We ran PBE+D3(BJ) on Pt3S2Se4 [P3m1] and found that its a is 3.709 angstrom, its c-axis length is 14.26 angstrom, its D<sub>calc</sub> is 9.436 g/cm^3, its average nearest-neighbor distance is 2.477 angstrom, its shortest Se–neighbor distance in the first coordination shell is 2.501 angstrom and its largest Se–ligand distance in the first coordination shell is 2.512 angstrom.
When unstrained Ta2O5 (phase not stated) is measured, the density is 8.2 g/cm³ (printed as specific gravity). We ran DFT (PBEsol) on Ta<sub>2</sub>O<sub>5</sub> [Pmmn, no. 59] (-3% uniaxial strain along [001]) and found that its a is 3.864 angstrom, its cell length b is 13.02 angstrom, its c-axis length is 3.751 angstrom, its D<sub>calc</sub> is 7.778 g/cm^3, its average nearest-neighbor distance is 1.916 angstrom and its shortest Ta–neighbor distance in the first coordination shell is 1.883 angstrom.
Measurements on ScPt3 (Pm-3m) find a = 3.958 Å (ordered Cu3Au type). When Cu3Au-type ScPt<sub>3</sub> is calculated with DFT (PBEsol), the a is 3.948 angstrom, the D<sub>calc</sub> is 17.01 g/cm^3 and the average nearest-neighbor distance is 2.791 angstrom.
Experimentally, BaCd2P2 (P-3m1) has a = 4.402 Å (powder, Guinier X-ray diffraction). When BaCd<sub>2</sub>P<sub>2</sub> [P-3m1, no. 164] is calculated with DFT (PBEsol), the a is 4.374 angstrom, the c-axis length is 7.470 angstrom, the D<sub>calc</sub> is 5.690 g/cm^3 and the average nearest-neighbor distance is 2.755 angstrom.
When Ba<sub>2</sub>ZrSi<sub>2</sub>O<sub>8</sub> [P4bm, no. 100] (-1.5% biaxial strain in the (001) plane) is calculated with DFT (PBE), the a is 8.709 angstrom, the c-axis length is 5.355 angstrom, the D<sub>calc</sub> is 4.497 g/cm^3, the average nearest-neighbor distance is 1.831 angstrom, the shortest Si–neighbor distance in the first coordination shell is 1.605 angstrom and the largest Si–ligand distance in the first coordination shell is 1.669 angstrom.
In experiments on YCuO2 (delafossite, R-3m) at ambient pressure, a = 3.533, c = 17.136 Å. We ran DFT (r2SCAN) on delafossite YCuO2 [R-3m] (at 1.5 GPa) and found that its a is 3.513 angstrom, its c-axis length is 17.03 angstrom, its D<sub>calc</sub> is 5.049 g/cm^3, its average nearest-neighbor distance is 1.927 angstrom and its average of the 6 shortest interatomic distances from the Y site is 2.273 angstrom.
When MnFe<sub>2</sub>Co<sub>4</sub>Ni<sub>5</sub> [Pmmm, no. 47] is calculated with DFT (PBEsol), the a is 3.494 angstrom, the cell length b is 3.496 angstrom, the c-axis length is 10.38 angstrom, the D<sub>calc</sub> is 9.117 g/cm^3, the average nearest-neighbor distance is 2.450 angstrom and the shortest Fe–neighbor distance in the first coordination shell is 2.444 angstrom.
In experiments on LiBO2 (P21/c), a = 5.853, b = 4.346 Å (monoclinic, infinite BO2 chains, single crystal, P2_1/c setting, single-crystal XRD, on the paper's own axes) and the density is 2.223 g/cm³ (298 K). We ran DFT (r2SCAN) on monoclinic LiBO<sub>2</sub> and found that its a is 5.836 angstrom, its cell length b is 4.357 angstrom, its c-axis length is 6.368 angstrom, its D<sub>calc</sub> is 2.261 g/cm^3, its average nearest-neighbor distance is 1.493 angstrom and its cell angle beta (conventional cell) is 115.5 °.